Calculated properties

- Mg₅YPt in Cmcm, #63, substitutional Zn impurity at the Pt site (Zn_Pt), substitution level 1/6: optB88-vdW (remark: doubtful: it includes the strain energy of another functional's geometry) energy of substitution 2.03 eV
- Co3Ni in Pm-3m, (111) surface, 6.0 Å film: LDA+SOC (remark: doubtful) mean density of states in a window of roughly ±0.2 eV centred on EF 1.348 states/eV per atom
- BaMg2P2O8 in P-3: r²SCAN+D3(BJ)-ATM (remark: doubtful) harmonic mean of the directional hole effective masses 6.818 m_e
- Sc10Ge4N3 in I4/mmm, neutral N vacancy (site 2 of 2), 34-atom cell, from the pure elements: PET-OMat-S (machine-learned potential) formation energy E_f 4.29 eV
- PtNiAl₂ in I4̄m2, #119, neutral antisite Al on the Pt sublattice (Al_Pt), 36 atoms per supercell: hybrid DFT (HSE06) mean density of states in a window of roughly ±0.4 eV centred on EF 0.169 states/eV per atom
- RhPt2Ga2 in P-3m1, (11-20) surface, 8.2 Å film: DFT (LDA) theoretical band gap Eg 0.00 eV
- TaPt₅ in Cmmm, #65, (100) face, film 9.8 angstroms in thickness: hybrid DFT (HSE06) mean density of states in a window of roughly ±0.2 eV centred on EF 0.560 states/eV per atom
- AgO in P4₂/mmc, #131: N12 volume 14.5 Å^3/atom [lab value: AgO (C2/c): volume = 13.31 Å³/atom (diffraction)]
- Hf₃PtS₈, neutral Hf vacancy (V_Hf) (site 1 of 2) in a sheet, 36 atoms per supercell: HISS valence band maximum below the vacuum level 6.85 eV
- NaBa₂Ta₃O₉ in P3̄m1, #164, substitutional S impurity at the O site (S_O) (4-fold site), substitution level 1/18: hybrid DFT (HSE06) energy of substitution 3.60 eV
- Ti₆PtTe₂ in P6̄2m, #189, neutral Te vacancy (V_Te), relative to the pure elements, supercell of 27 atoms: optB88-vdW (remark: doubtful: it includes the strain energy of another functional's geometry) formation energy E_f 3.46 eV
- Co₅Te₆ in R3̄, #148: PBEsol+DMFT theoretical band gap Eg 0.00 eV
- Y₃Si₄ in Cmcm, #63, substitutional Ga impurity at the Si site (Ga_Si) (next to 3 Si and 6 Y), with 12.5% gallium: DFT (r2SCAN) mean density of states in a window of roughly ±0.4 eV centred on EF 0.418 states/eV per atom
- InGaAl₃P₅ in P1, #1: mBJ theoretical maximum gap around the Fermi energy 2.132 eV, theoretical E_gap (HOMO-LUMO) 2.132 eV
- KCl₃ in P1̄, #2, substitutional I impurity at the Cl site (I_Cl) (4-fold site), substitution level 1/24: r²SCAN+D3(BJ)-ATM theoretical maximum gap around the Fermi energy 2.148 eV, theoretical E_gap (HOMO-LUMO) 2.148 eV
- Sc₅Ti₃As₈ in Cm, #8: DFT-PBEsol volume 18.8 Å^3/atom
- LaZnPS in R3̄m, #166, neutral antisite Zn on the La sublattice (Zn_La), relative to the pure elements, supercell of 32 atoms: PET-OMat-S (machine-learned potential) formation energy E_f 4.07 eV
- KAcCl₄ in P4/mmm, #123, substitutional Li impurity at the K site (Li_K), substitution level 1/4: DFT (r2SCAN) a-axis length 4.987 Å, lattice parameter c 7.274 Å, doped-site bond distance d_avg, averaged over the 8 nearest neighbours 3.226 Å, relative variation of the volume per atom -1.825 %
- V₃Mn₂Co in P4/mmm, #123, (110) face, film 4.0 angstroms in thickness: DFT (r2SCAN) (remark: doubtful) work function 4.49 eV
- IrBi₂ in C2/m, #12: DFT-PBEsol theoretical band gap Eg 0.00 eV [lab value: IrBi2 (phase not stated): band gap = 0 eV (a metal, no gap)]
- PtS in P4₂/m, #84, substitutional B impurity at the Pt site (B_Pt) (site 1 of 3), substitution level 1/16: PBEsol+SOC (remark: doubtful: the moment doesn't fit the electron count, so bands are partly filled on this k-mesh) total spin moment ms of the cell 0.861 μB, largest local spin magnetic moment μ_spin 0.231 μB, maximum on-site orbital magnetic moment (absolute value) 0.010 μB
- NbRh in Pmma, #51: PET-OMat-S (machine-learned potential) volume 16.0 Å^3/atom [lab value: NbRh (P4/mmm): volume = 15.38 Å³/atom (diffraction)]
- Sr2OTe in Cmcm, (110) surface, 8.1 Å film: r²SCAN+D3(BJ)-ATM conduction band minimum below the vacuum level 1.77 eV
- V9Te7Se in P1: MACE-MPA-0 (machine-learned potential) (remark: doubtful: the cells may differ in a second way, such as a distortion that only some of them made, so their differences needn't come from the stated change) ΔH_mix relative to V₉Se₈ (P1) and V₉Te₈ (P1) 3.959 meV atom⁻¹